Computed values

Task: estimate the PBEsol result for Ga2TeS in P4/mmm (at 1 GPa).
Answer: a 3.898 angstrom, c-axis lattice parameter 5.502 angstrom, D_calc 5.939 g cm⁻³, average distance from each atom to its closest neighbor 2.751 angstrom and mean distance between the gallium site and the 6 closest atoms 2.755 angstrom

Task: estimate the PBE result for face-centered cubic ruthenium.
Answer: density of states N(E) averaged over approximately EF ± 0.2 eV 1.116 states/eV per atom and Fermi velocity averaged over the Fermi surface 6.652 10⁵ m/s

Q: What does PBE give for GeSi2O6 in C2?
A: The lowest zone-center optical phonon frequency (negative if imaginary) is 113.9 cm⁻¹, the relative permittivity εr (electronic contribution, averaged over directions) is 2.617 and the polarization-averaged long-wavelength refractive index is 1.618.

Task: estimate the AM05 result for Mn2LiS4 in Fd-3m.
Answer: atomic volume 16.4 Å³ per atom

Q: What does r²SCAN give for AlRe3 in Cmcm?
A: The D_calc is 16.57 g cm⁻³, the average distance from each atom to its closest neighbor is 2.613 angstrom, the a is 2.817 angstrom, the b-axis lattice constant is 11.00 angstrom, the c-axis lattice parameter is 7.577 angstrom and the mean distance between the aluminum site and the 6 closest atoms is 2.623 angstrom.

Task: estimate the PBE+D3(BJ) result for AgNSe3 in R3c (remark: doubtful).
Answer: density of states N(E) averaged over approximately EF ± 0.2 eV 0.403 states/eV per atom

Q: What does r²SCAN give for YScInN3 in C2/m?
A: The D_calc is 6.204 g cm⁻³, the average distance from each atom to its closest neighbor is 2.289 angstrom, the a is 11.08 angstrom, the b-axis lattice constant is 3.340 angstrom, the c-axis lattice parameter is 9.323 angstrom and the lattice angle β of the conventional cell is 115.5 degrees.

Task: estimate the PBE result for Fe3CoB4 in Pm (+2% uniaxial strain along [001]).
Answer: atomic volume 8.0 Å³ per atom

Q: What does PBEsol give for a free-standing 2D crystal of InScSb2Te6?
A: The average distance from each atom to its closest neighbor is 2.900 angstrom, the vertical distance between the top and bottom atoms is 7.246 angstrom, the a is 4.184 angstrom, the b-axis lattice constant is 7.334 angstrom and the mean distance between the scandium site and the 6 closest atoms is 2.926 angstrom.

Task: estimate the PBEsol result for rock-salt chromium nitride (remark: not the ground state).
Answer: elastic-constant Debye temperature TD 630.7 K

Task: estimate the MACE-MPA-0 (machine-learned potential) result for PbRuO2S in P4/mmm.
Answer: arithmetic mean of the Voigt and Reuss shear moduli 21.59 GPa, VRH-averaged elastic modulus E 60.39 GPa, elastic stiffness c11 187.8 GPa, elastic stiffness c12 183.0 GPa, elastic stiffness c13 60.79 GPa and elastic stiffness c33 83.74 GPa

Q: What does BLYP give for NiCr2O4 in Fd-3m (-2.25% uniaxial strain along [001])?
A: The density of states N(E) averaged over approximately EF ± 0.4 eV is 0.476 states/eV per atom, the spin polarisation of the electronic states near the Fermi level is 98.21 % and the largest local spin magnetic moment μ_spin is 2.629 μ_B.
As measured, unstrained NiCr2O4 (Fddd) has an ordered moment of 1.83 μB (for Ni, 2 K, neutron powder diffraction).